Calculated properties

CrVO4-type aluminium phosphate was studied in GW (G0W0 from r2SCAN), where its computed E_g (direct) equals 8.704 eV.

Within BLYP, indium monosulfide (InS) (Pnnm) ([010]–[001] shear strain: +4.5%) is found to have a computed E_g (direct) of 1.708 eV. When unstrained InS (Pnnm) is measured, the smallest direct gap is 2.44 eV (single crystal, 300 K, optical measurements).